Computed values

compound & space group & case & theory & remark & result & experimental value \\
\hline
FeB4 & Pnnm & (010) surface, 5.3 Å film & DFT-PBEsol & doubtful & density of states N(E) averaged over approximately E_F ± 0.2 eV 0.441 states/eV per atom; largest atomic spin magnetic moment 0.496 μB & - \\
InAlAsSb & P3m1, no. 156 & neutral indium vacancy defect (VIn), 36-atom cell & DFT-PBEsol & - & average outward displacement of the defect's nearest neighbors -0.347 angstrom; largest atomic shift in the host crystal 0.383 angstrom & - \\
Ru(0001) & - & 10.7 Å film & DFT-r2SCAN & - & E_vac − E_F 4.94 eV & work function 5.4 eV (hcp, single crystal, (0001) face) \\
B1 InN & - & neutral nitrogen vacancy defect (VN), 32-atom cell & DFT-PBEsol & - & average outward displacement of the defect's nearest neighbors 0.018 angstrom; largest atomic shift in the host crystal 0.018 angstrom & - \\
GeSi₅N₈ & Pm, no. 6 & oxygen dopant on a nitrogen site (ON) (site 3 of 8), 1 in 16 & DFT-PBEsol & doubtful & unit-cell edge length c 7.767 angstrom & - \\
Al₃As₂Sb & P3m1, no. 156 & silicon dopant on an antimony site (SiSb), 1 in 4 & DFT-PBEsol & - & lattice parameter a 4.077 angstrom; unit-cell edge length c 10.16 angstrom; mean distance between the dopant and its 4 nearest neighbours 2.428 angstrom; change in cell volume per atom -2.401 % & - \\
FeSeS & Pmn21 & (100) surface, 8.6 Å film & DFT-PBEsol & doubtful & E_vac − E_F 5.04 eV & - \\
HfZrN₂ & P6̄m2, no. 187 & carbon dopant on a nitrogen site (CN), 12.5% C & DFT-r2SCAN & - & lattice parameter a 3.172 angstrom; unit-cell edge length c 5.466 angstrom; mean distance between the dopant and its 6 nearest neighbours 2.274 angstrom; change in cell volume per atom 1.012 % & - \\
O'3-NaNiO2 & C2/m & (100) surface, 10.1 Å film & DFT-HSE06 & - & calculated band gap 1.85 eV & - \\
HfThSi₂O₈(100) & I4̄m2, no. 119 & 3.4 Å film & DFT-PBEsol & - & surface energy 0.94 J/m2 & - \\
MoW2VS8 & Pmm2 & - & DFT-r2SCAN & doubtful: it includes the strain energy of another functional's geometry & alloy formation enthalpy from the Pmm2 parent compounds W₃VS₈ and Mo₃VS₈ -1.157 meV atom⁻¹ & - \\
Fe₂CoNiB₂(110) & Fmm2, no. 42 & 3.6 Å film & DFT-PBEsol & doubtful: it includes the strain energy of another functional's geometry & surface energy 3.03 J/m2 & - \\
Si₃GeO₈ & P3, no. 143 & - & MACE-MPA-0+D3(BJ) (machine-learned potential) & - & V/N 16.2 Å³/atom & - \\
AgGaTe2 & I-42d & (110) surface, 8.9 Å film & HSE06@PBE & - & calculated direct gap E_g,dir 2.078 eV & bulk AgGaTe2 (I-42d): band gap 1.32 eV \\
AlN & - & slab model of the (112̄0) surface, about 11 Å thick & DFT-PBE & - & CBM depth below vacuum 2.82 eV & - \\
Janus SnSSe & P3m1 & sheet, 3 layers & PBE+D3(BJ) & doubtful & CBM depth below vacuum 5.04 eV & - \\